DFT results

When ScTe2 (No. 12) is calculated with r2SCAN, the atomic volume is 27.6 Å3/atom. We ran PET-OMat-S (machine-learned potential) on CaRu2CP (No. 63) and found that its atomic volume is 14.9 Å3/atom. When YbPt3 (Pm-3m) is measured, the volume is 16.99 Å³/atom (diffraction). When YbPt3 (Pm-3m) is calculated with HSE12s, the atomic volume is 17.1 Å3/atom. When MgY2Zn2Cd2 (C2/m) is calculated with GAM, the atomic volume is 23.4 Å3/atom. When Li2Ba2SbBi (No. 187) is calculated with r2SCAN, the atomic volume is 32.9 Å3/atom. When Mg4Ag3Ga (No. 123) is calculated with r2SCAN, the atomic volume is 18.1 Å3/atom. We ran PET-OMat-S (machine-learned potential) on Ag2Al3 (R-3m) and found that its atomic volume is 16.9 Å3/atom. When ordered Sn0.25Ge0.75Se0.75Te0.25 (No. 8) is calculated with r2SCAN, the atomic volume is 25.9 Å3/atom.